Calculated properties

Calculations on cubic MnCd (Pm-3m) with DFT-r2SCAN (remark: the magnetic order is undecided) yield a net moment of 2.06 μB/atom.

Calculations on MnOsGe (C2/m) with DFT-r2SCAN yield an energy of formation of -0.04 eV/atom.

With DFT-r2SCAN, we obtain for LiNi5 (C2/m) a volume of 10.5 Å³/atom.

With DFT-PBEsol, we obtain for InSnTe2 (R-3m) a logarithmic mean energy of the phonons that couple of 8.3 meV, a London penetration depth without defects of 54 nm, a coherence length without defects of 169 nm, a spread of the superconducting gap over the Fermi surface of 14 % and a product of λ and the phonons' mean square energy of 73 meV².

With r²SCAN+rVV10, from the Fermi surface, we obtain for tetragonal Sn4S5 (I4/m) a mean plasma frequency of 3.45 eV.

Calculations on Sr5Nb4O15 (P-3c1) with DD-RSH-CAM with spin-orbit coupling yield a calculated band gap of 5.50 eV. When Sr5Nb4O15 (P-3c1) is measured, the optical gap is 4.04 eV (at an unstated temperature, from the onset of diffuse reflectance, on a powder).

Calculations on InGa2Te3 (C2/m) with DFT-HSE06 yield a calculated band gap of 1.86 eV.

With DFT-HSE06, we obtain for orthorhombic Na2GeO3 (sodium metagermanate) (Cmc2_1) a volume of 13.9 Å³/atom. As measured, it has a volume of 13.83 Å³/atom (diffraction).

Calculations on trigonal SnTe2 (tin ditelluride) (P-3m1) with vdW-DF3-opt2 yield an energy of formation of -0.13 eV/atom.

With r²SCAN+U+rVV10, we obtain for orthorhombic V3Si2O8 (Cmce) (remark: without scattering by spins) a mean lattice thermal conductivity with one isotope of each element at 300 K by the Boltzmann equation in r2SCAN+U of 13.34 W/(m K).

With Boltzmann equation in r²SCAN, we obtain for LuAlO3 (Pnma) a share of the lattice thermal conductivity that is tunnelling between modes at 300 K by the Boltzmann equation in r2SCAN of 4.66 %, a ratio of the best direction's lattice thermal conductivity to the worst's at 300 K by the Boltzmann equation in r2SCAN of 1.12, a lattice thermal conductivity in r2SCAN at 300 K in the worst direction of 10.28 W/(m K), a mean width of the phonons, as a share of their frequency, at 300 K by the Boltzmann equation in r2SCAN of 1.39 % and a mean lattice thermal conductivity at 300 K by the Boltzmann equation in r2SCAN of 11.06 W/(m K). Experiment gives it a thermal conductivity of 11 W/(m K) (perovskite, 298 K, undoped, average of literature values).

With r²SCAN+U, we obtain for monoclinic CaMn4O8 (P2_1/c) a bulk modulus of 123 GPa.